First-principles data

We ran HSEsol on cerium iridium palladium silicide (Ce2Ir3PdSi4) (P-4m2) (remark: doubtful) and found that its volume is 17 Å³/atom.
When lithium niobium ruthenium germanide (LiNbRuGe) (F-43m) is calculated with r2SCAN, the volume is 14 Å³/atom.
When zirconium trisulfide (Cmcm) is calculated with GFN1-xTB (tight binding) (remark: doubtful: it relaxed to a cell whose proportions differ from the given one's by over 8%), the volume is 19 Å³/atom.
We ran PBEsol on gallium bismuth oxide (Ga2BiO5) (C2/c) and found that its volume is 12 Å³/atom.
We ran r²SCAN+D3(BJ) on barium oxide (BaO4) (P2/m) and found that its volume is 15 Å³/atom.
When C4H10N2S4 (P21/c) is calculated with PET-OMat-S+D3(BJ) (machine-learned potential), the volume is 12 Å³/atom.
In the lab, unstrained Nb3B4 (Immm) shows a volume of 10.97 Å³/atom (diffraction). We ran r2SCAN on niobium boride (Nb3B4) (Immm) (+2.4% (010) biaxial strain) and found that its volume is 11 Å³/atom.
We ran PBEsol on CGeSi3 (C2/m) (under an applied pressure of 16 GPa) and found that its volume is 14 Å³/atom.
We ran r2SCAN on Sc2AsBi (P4/mmm) and found that its volume is 24 Å³/atom.
When intermetallic Hf2Mn4Al3 (P-3m1) (ferromagnetic order) is calculated with PBEsol, the volume is 14 Å³/atom.
We ran r2SCAN on lead tin selenide (Pb3SnSe4) (R-3m) and found that its volume is 29 Å³/atom.
We ran MACE-MPA-0 (machine-learned potential) on stannite-type CuMn2InSe4 (uniaxial strain ∥ [110]: -1%) and found that its volume is 26 Å³/atom.
When barium strontium hafnium oxide (Ba2SrHf3O9) (P4/mmm) is calculated with SevenNet-0 (machine-learned potential), the volume is 15 Å³/atom.
We ran r2SCAN on Cs5CoSeO2 (P4/mmm) and found that its volume is 37 Å³/atom.
We ran PBEsol on Ca3Fe2O5F2 (I4/mmm) (remark: doubtful) and found that its volume is 12 Å³/atom.
When La2Ni4InSi3 (P-4m2) is calculated with PBEsol, the volume is 17 Å³/atom.